GaZn$_{4}$Ge (Pmmm, no. 47)
functional: GGA-PBEsol
remark: without LO-TO splitting
highest zone-center phonon: 167 cm-1

ZrHf$_{2}$SSe$_{5}$ (Cm, no. 8), -1% biaxial strain in the (001) plane
functional: DD-r²SCANH
theoretical smallest direct gap: 2.069 eV

Sc2GaN3 (P-3m1), -0.5% biaxial strain in the (0001) plane
functional: HSE
theoretical smallest direct gap: 3.139 eV

Au$_{2}$Ni$_{4}$MnMgN$_{2}$ (I4/mmm, no. 139), -2% biaxial strain in the (100) plane
functional: DFT-LDA
remark: not the ground state
theoretical band gap: 0.00 eV

SnCsFBr$_{2}$ (P2$_{1}$/m, no. 11), at 3 GPa
functional: r²SCAN
volume: 27.9 Å³/atom

MgHfPd2 (Fm-3m)
functional: HSE12+SOC
remark: without LO-TO splitting
highest zone-center phonon: 263 cm-1

YTaGe (P4/nmm)
functional: r²SCAN
remark: doubtful: the average over energy may be far from the value at the Fermi level itself, and can even change the other way
density of states within about 0.2 eV of the Fermi level: 0.929 states/eV per atom

Sn$_{2}$GeC$_{9}$ (P3m1, no. 156)
functional: GGA-PBEsol
density of states within about 0.4 eV of the Fermi level: 0.183 states/eV per atom

AgZnPd$_{4}$Pt$_{4}$ (C2/m, no. 12)
functional: HSE
density of states within about 0.4 eV of the Fermi level: 0.796 states/eV per atom

AlB2-type TaB2 (P6/mmm), -1% uniaxial strain along [11-20]
functional: r²SCAN
volume: 9.1 Å³/atom
expt.: unstrained TaB2 (P6/mmm): volume = 8.81 Å³/atom (diffraction)

CaZn4SeTe4 (Imm2)
functional: r²SCAN
hole mass (harmonic mean over directions): 0.676 m_e

ordered Mg$_{0.25}$Hg$_{0.25}$Zn$_{0.5}$Se (I$\bar{4}$2m, no. 121)
functional: AM05
theoretical smallest direct gap: 0.953 eV

AlMoTi$_{2}$ (P4/mmm, no. 123)
functional: r²SCAN
formation energy: -0.37 eV/atom

InNi$_{4}$Sb (C2/m, no. 12)
functional: r²SCAN
volume: 13.6 Å³/atom

AlLaSi$_{2}$ (P$\bar{3}$m1, no. 164)
functional: SG4
formation energy: -0.58 eV/atom

Au$_{8}$SF$_{6}$ (R$\bar{3}$, no. 148)
functional: DFT-LDA
remark: doubtful: it includes the strain energy of another functional's geometry
formation energy: -0.45 eV/atom

CaMg2Al2 (I4/mmm)
functional: r²SCAN
density: 1.965 g/cm³
mean distance to the nearest neighbour: 2.837 Å
lattice constant a: 4.414 Å
lattice constant c: 12.37 Å
mean distance from the Al site to its first shell of neighbours: 2.546 Å

Zn4InGaO7 (P63/mmc), +1.2% biaxial strain in the (0001) plane
functional: HSE
theoretical smallest direct gap: 2.756 eV

InScRb$_{2}$I$_{2}$Br$_{4}$ (P$\bar{1}$, no. 2)
functional: GGA-PBEsol
mean electronic relative permittivity: 4.256
long-wavelength refractive index (mean over directions): 2.063

ordered KNa$_{0.5}$Li$_{0.5}$ZnSe$_{2}$ (C222, no. 21), on the lattice of K2NaLiZn2Te4
functional: GGA-PBEsol
remark: doubtful
mean electronic relative permittivity: 5.189
long-wavelength refractive index (mean over directions): 2.278

NiZn$_{5}$O$_{6}$ (C2/m, no. 12)
functional: GGA-PBEsol
remark: without LO-TO splitting
highest zone-center phonon: 499 cm-1

SnAuAg (F$\bar{4}$3m, no. 216)
functional: DFT-LDA
density of states within about 0.2 eV of the Fermi level: 0.360 states/eV per atom
mean Fermi velocity: 11.39 10⁵ m/s

PdNb$_{2}$ (I4/mcm, no. 140)
functional: WC
volume: 17.2 Å³/atom

ZrCaP$_{2}$O$_{8}$ (P$\bar{3}$m1, no. 164)
functional: r²SCAN
electron effective mass: 0.78 m_e

ordered Cs$_{0.5}$Rb$_{0.5}$MgSb (P4mm, no. 99)
functional: GGA-PBEsol
remark: doubtful
mean electronic relative permittivity: 7.950
mean lattice thermal conductivity at 300 K: 1.982 W/(m K)
lattice thermal conductivity across the c axis at 300 K: 2.614 W/(m K)
lattice thermal conductivity along the c axis at 300 K: 0.720 W/(m K)
mean lattice thermal conductivity at 300 K with a single isotope of each element: 2.016 W/(m K)
long-wavelength refractive index (mean over directions): 2.820

Ag2ZnVTe4 (I-4)
functional: PET-OMat-S (machine-learned potential)
lowest optical phonon at the zone centre (negative if imaginary): 34.12 cm⁻¹

AgSr$_{2}$O$_{4}$ (I4/mmm, no. 139)
functional: HSE
lowest optical phonon at the zone centre (negative if imaginary): 85.10 cm⁻¹

AgTeO$_{3}$ (P2$_{1}$/m, no. 11)
functional: GGA-PBEsol
volume: 13.6 Å³/atom

ordered KMg$_{0.5}$Cd$_{0.5}$As (P$\bar{4}$m2, no. 115)
functional: WC
remark: doubtful
hole mass (harmonic mean over directions): 0.496 m_e

CaCo2SiGa (I4mm)
functional: GGA-PBEsol
theoretical band gap: 0.00 eV

PdSi2 (Fm-3m), on the lattice of NiSi2
functional: DFT-LDA
density of states within about 0.2 eV of the Fermi level: 0.286 states/eV per atom
mean Fermi velocity: 5.766 10⁵ m/s

AlAgRbF$_{6}$ (C2, no. 5)
functional: r²SCAN+SOC
formation energy: -2.79 eV/atom